Simulation summary

As measured, HfGe (Pnma) has a resistivity of 160 μΩ cm (polycrystal, 293 K, four-probe). At the PBEsol level, HfGe (Cmcm) shows a room-temperature resistivity of 22.4 uOhm cm. At the PBEsol level, Y3InO (Pm-3m) shows a room-temperature resistivity of 23.1 uOhm cm. At the r²SCAN level, MgCuPdAu (Pmmm) (cell parameters taken from MgPtPdAu) shows a room-temperature resistivity of 5.2 uOhm cm. At the PBEsol level, CoAuSn$_{4}$ (P4/mmm) shows a room-temperature resistivity of 17.5 uOhm cm. At the r²SCAN level, SrCa3Rh (Pm-3m) shows a room-temperature resistivity of 16.4 uOhm cm. According to PBEsol, Ag7Pt (Fm-3m) (on the lattice of Rh7Pt) has a room-temperature resistivity of 1.4 uOhm cm. At the PBEsol level, Sc4NSe3 (Cmmm) shows a room-temperature resistivity of 48.6 uOhm cm. At the PBEsol level, HfTa$_{2}$VC$_{3}$ (R3m) shows a room-temperature resistivity of 108.4 uOhm cm. At the PBEsol level, ScCdAg$_{2}$ (P4mm) shows a room-temperature resistivity of 21.5 uOhm cm. According to r²SCAN, RuNiGaMg (Pmmm) has a room-temperature resistivity of 9.4 uOhm cm. According to PBEsol, RhIn$_{2}$ (I4/mcm) has a room-temperature resistivity of 13.1 uOhm cm. According to r²SCAN, Ru3Ir2Ag (P3m1) has a room-temperature resistivity of 15.9 uOhm cm.